Simulation summary

PET-OMat-S (machine-learned potential) predicts that SnGe6C [P3m1] has an energy of formation of 0.26 eV per atom.

PBE predicts that PtPdGe2 [P21, monoclinic] (remark: doubtful: it includes the strain energy of another functional's geometry) has an energy of formation of -0.31 eV per atom.

BLYP gives BaSrHf2O6 [Imm2] an energy of formation of -3.71 eV per atom.

r²SCAN predicts that Pb3SnTi2O9 [P4/mmm, tetragonal] (remark: doubtful: it includes the strain energy of another functional's geometry) has an energy of formation of -2.19 eV per atom.

PBEsol gives Hf2VRh [P4/mmm, tetragonal] an energy of formation of -0.42 eV per atom.

revTPSS predicts that Ga3NPAs [P3m1, trigonal] (remark: doubtful: it includes the strain energy of another functional's geometry) has an energy of formation of -0.14 eV per atom.

PBEsol predicts that WVS4 [P-6m2, hexagonal] (remark: doubtful: it includes the strain energy of another functional's geometry) has an energy of formation of -1.03 eV per atom.

SevenNet-0 (machine-learned potential) predicts that ordered In0.25Ga0.75Sb [Amm2, orthorhombic] has an energy of formation of -0.13 eV per atom.

PBE+D3(BJ) gives ordered Hf0.5Ti0.5I4 [C2, monoclinic] an energy of formation of -1.15 eV per atom.

PET-MAD-S 1.6 (machine-learned potential) gives Hg2Ga2Se3Te [P3m1, trigonal] (remark: doubtful: it includes the strain energy of another functional's geometry) an energy of formation of -0.17 eV per atom.

PBEsol predicts that Y2PF3 [Cmmm, orthorhombic] has an energy of formation of -2.94 eV per atom.

PBE predicts that ZrWN2 [R-3m, rhombohedral] has an energy of formation of -0.88 eV per atom.

rev-vdW-DF2 gives ZrSn3Se5Te3 [P3m1, trigonal] an energy of formation of -0.48 eV per atom.

PET-OMAD-S (machine-learned potential) gives La2Sc2SnSi [I4mm, tetragonal] an energy of formation of -0.62 eV per atom.

LDA gives Co4GaGe3 [Pmc21] (remark: doubtful: it includes the strain energy of another functional's geometry) an energy of formation of -0.26 eV per atom.

PBEsol gives AlSc3O6 [Cm, monoclinic] an energy of formation of -3.49 eV per atom.

PBEsol gives MgCd3Zn2O6 [P3m1, trigonal] an energy of formation of -1.42 eV per atom.

PBE predicts that NbZrO4 [Pmn21, orthorhombic] (remark: doubtful: it includes the strain energy of another functional's geometry) has an energy of formation of -2.86 eV per atom.

r²SCAN gives InGaPSb [R3m, rhombohedral] an energy of formation of -0.31 eV per atom.

Experimentally, LaZn (Pm-3m) has a formation enthalpy of -59.99 kJ/mol (powder, 298 K, solution calorimetry in liquid tin). MS2 predicts that CsCl-type LaZn [Pm-3m] (remark: doubtful: it includes the strain energy of another functional's geometry) has an energy of formation of -0.28 eV per atom.

rev-vdW-DF2 predicts that AgBiSCl2 [Cmcm, orthorhombic] has an energy of formation of -0.75 eV per atom.

PBEsol gives LaBiAl2O6 [P42/mcm, tetragonal] an energy of formation of -2.75 eV per atom.

PBE predicts that Mg4Ni5Ga6 [R3m, rhombohedral] has an energy of formation of -0.21 eV per atom.

r2SCAN+D3(BJ)-ATM predicts that In2PN [P-4m2, tetragonal] has an energy of formation of -0.08 eV per atom.